First-principles data

bcc molybdenum, (0 0 1)-oriented surface, film thickness 4.7 Å
functional: DFT (PBE)
calculated energy gap: 0.00 eV
experiment: bulk Mo (Im-3m): band gap 0 eV (a metal, no gap)

ruthenium, film, in (10-10) orientation,, ca. 9 Å thick, outermost ruthenium exchanged for platinum
functional: DFT (PBE)
calculated energy gap: 0.00 eV

Cu2TlS2 (I4/mmm), (101) surface, 3.6 Å film
functional: DFT (PBEsol)
calculated energy gap: 0.00 eV

NaH (Fm-3m)
functional: PW91
calculated energy gap: 3.84 eV

t-zirconia, (1 0 0)-oriented surface, film thickness 9.0 Å
functional: HSE06@PBE
calculated energy gap: 4.90 eV
experiment: bulk ZrO2 (tetragonal, P42/nmc): band gap 5.8 eV

LaSi2NbO8 (I-4m2), (1 0 0)-oriented surface, film thickness 10.3 Å
functional: HSE06@PBE
calculated energy gap: 4.39 eV

zinc blende cadmium sulfide, (1 1 0)-oriented surface, film thickness 6.2 Å
functional: PBE+D3
calculated energy gap: 1.92 eV
experiment: bulk CdS (sphalerite, F-43m): band gap 2.42 eV (298 K)

GaCo, film, in (110) orientation,, ca. 12 Å thick, outermost gallium exchanged for titanium
functional: revPBE
calculated energy gap: 0.00 eV

Ag2PbHfSe4 (C2)
functional: DFT (r2SCAN)
calculated energy gap: 1.68 eV

TiNbC2 (P4/mmm), (1 1 0)-oriented surface, film thickness 4.4 Å
functional: DFT (r2SCAN)
calculated energy gap: 0.00 eV

HfTiSi2Te8, two-dimensional structure
functional: DFT (PBE)
calculated energy gap: 0.55 eV

cubic gallium arsenide, (1 1 0)-oriented surface, film thickness 16.3 Å
functional: PBE0@PBE
calculated energy gap: 1.93 eV
experiment: bulk GaAs (sphalerite, F-43m): band gap 1.42 eV (298 K)

CuPt-ordered InGaP2 (R3m), (11-20)-oriented surface, film thickness 8.0 Å
functional: HSE06@PBE
calculated energy gap: 1.96 eV
experiment: bulk InGaP2 (R3m): band gap 1.8 eV (spontaneously ordered sample, approximate value)

Sr2HfSnO6 (I4/m)
functional: r2SCAN+D3(BJ)
calculated energy gap: 5.05 eV

cubic barium zirconate
functional: revTPSS
calculated energy gap: 3.27 eV
experiment: band gap 4.93 eV (powder, diffuse reflectance)

GST (Cm), (0 1 0)-oriented surface, film thickness 6.0 Å
functional: DFT (r2SCAN)
calculated energy gap: 0.77 eV
experiment: bulk Ge2Sb2Te5 (amorphous): optical gap 0.7 eV (approximate)

Sc2AlN3 (Cmc21)
functional: PBE0
calculated energy gap: 2.62 eV

MgSn2O3 (P21/m), (0 1 0)-oriented surface, film thickness 4.0 Å
functional: PBE0@PBE
calculated energy gap: 3.69 eV

defect chalcopyrite CdGa2S4 (I-4)
functional: HSE03
calculated energy gap: 3.18 eV
experiment: band gap 3.44 eV (defect chalcopyrite, 298 K)

CaCd3C4O12 (P-1)
functional: HSE06@PBE
calculated energy gap: 4.97 eV

wurtzite cadmium telluride (P63mc), (10-10)-oriented surface, film thickness 16.2 Å
functional: HSE06@PBE
calculated energy gap: 1.70 eV
experiment: CdTe (P63mc): band gap 1.47 eV (film, UV-Vis absorption)

SiGe (R-3m), (0001)-oriented surface, 19.2 Å thick hydrogen-passivated film
functional: HSE06@PBE
calculated energy gap: 1.38 eV
experiment: Si0.5Ge0.5 (alloy, amorphous): optical gap 1.45 eV (film, hydrogenated a-Si,Ge:H, about 50 at.% Ge, glow discharge, Tauc plot)

HSnPO3 (Cc), two-dimensional structure, 2 monolayers
functional: DFT (LDA)
calculated energy gap: 3.58 eV

NbMnGe4 (C2/m)
functional: DFT (PBE)
calculated energy gap: 0.00 eV

InAlBi2 (Amm2), (010) surface, 6.0 Å film
functional: PBE+D3(BJ)
calculated energy gap: 0.00 eV

bcc Fe (Im-3m), (111) surface, 4.8 Å film
functional: RPBE
calculated energy gap: 0.00 eV
experiment: bulk Fe (Im-3m): band gap 0 eV (a metal, no gap)

NaAgBi2Cl8, two-dimensional structure
functional: HSE06@PBE
calculated energy gap: 3.12 eV

rubidium aluminate (Pna21), (0 1 0)-oriented surface, film thickness 8.0 Å
functional: HSE06@PBE
calculated energy gap: 4.34 eV

Ga3AlIn2Sb6 (Cm)
functional: r2SCAN+rVV10
calculated energy gap: 0.00 eV

Pb4SSe3 (P4/mmm), (1 1 0)-oriented surface, film thickness 9.1 Å
functional: DFT (PBEsol)
calculated energy gap: 0.65 eV

ruthenium monophosphide, film, in (100) orientation,, ca. 8 Å thick, outermost phosphorus exchanged for antimony
functional: DFT (LDA)
calculated energy gap: 0.00 eV

AgCuIn4 (I422)
functional: r2SCAN+rVV10
calculated energy gap: 0.00 eV